First-principles data

| formula | space group | system | method | remark | ΔHf [eV/atom] | measured |
|---|---|---|---|---|---|---|
| C3 Ge1 Si3 Sn1 | Cm | - | r²SCAN+D3(BJ) | doubtful: it includes the strain energy of another functional's geometry | 0.2 | - |
| B2 YZn | Pm-3m | - | SevenNet-l3i5 (machine-learned potential) | - | -0.4 | formation enthalpy = -0.465 eV per atom (give or take 0.023, extrapolated from higher temperatures, at 298 K, from the vapour pressure of zinc) |
| La1 Sr1 | Cmmm | - | LDA | - | 0.2 | - |
| O6 Pb2 Sn1 Ti1 | P4mm | - | LDA | doubtful: it relaxed to a cell whose proportions differ from the given one's by over 8% | -2.1 | - |
| GaN (gallium mononitride) | P6̄m2 | - | WC | doubtful: it includes the strain energy of another functional's geometry | 0.3 | GaN (P63mc): formation enthalpy = -160 kJ/mol (298 K, thermochemical tables) |
| moissanite-6H (carborundum) | - | started as P63mc | GGA-PBE | - | -0.2 | formation enthalpy = -65.2 kJ/mol (6H, 298 K) |
| C2 Si1 W1 | R3m | - | MACE-MPA-0 (machine-learned potential) | - | 0.2 | - |
| Co9 Cu1 | Amm2 | - | PET-OMat-S (machine-learned potential) | - | 0.0 | - |